First-principles data

r²SCAN+rVV10 gives Ir3In3As4 (Im-3m) a D_calc of 11.06 g/cm3, an E_compound − E_competing phases of 154 meV atom⁻¹, a cohesive energy per atom of 4.58 eV per atom and a density of states at the Fermi energy of 0.21 per eV per atom.
HSE06 predicts that MgCd3Te4 (I-42m) has a calculated energy band gap of 1.95 eV.
r²SCAN gives a (0001)-oriented trigonal As2C7Zr8 surface (P-3m1) a workfunction of 5.83 eV.
r²SCAN+rVV10 predicts that cubic B12Mg (Fm-3m) has a net magnetic moment μ of 0.00 μB per atom.
r²SCAN gives monoclinic As4P10Pt4Rh3 (P21/c) a net magnetic moment μ of 0.00 μB per atom.
r²SCAN+U gives YBi3O6 (P2/c) a D_calc of 7.81 g/cm3 and an E_compound − E_competing phases of 27 meV atom⁻¹.
r²SCAN gives tetragonal As4In12Mg5P20Si5Tl2 (I-42m) a calculated E_g^dir of 1.00 eV.
r²SCAN predicts that orthorhombic Al4BeP4Se (Pmn21) has a cell volume per atom of 19.9 Å³ per atom.
r²SCAN gives the (112) surface of ScB2 (I41/amd) a workfunction of 3.70 eV. As measured, ScB2 (P6/mmm) has a work function of 2.9 eV (Richardson constant 4.6, thermionic emission).
r²SCAN predicts that a (132)-oriented orthorhombic Bi4Ni3Rh3Sb2Y6 surface (Pmm2) (NSP calculation) has an E_surf of 1.14 J/m^2.
an estimate of Ce³⁺'s light (r²SCAN+U ΔSCF and a learned potential's force constants, scaled to measurement) predicts that RbLuO2 (R-3m) has an estimated Ce³⁺ 5d→4f emission energy of 1.74 eV.
HSE06 gives monoclinic CuGaO6SZn (Cc) an E_f of -1.41 eV per atom.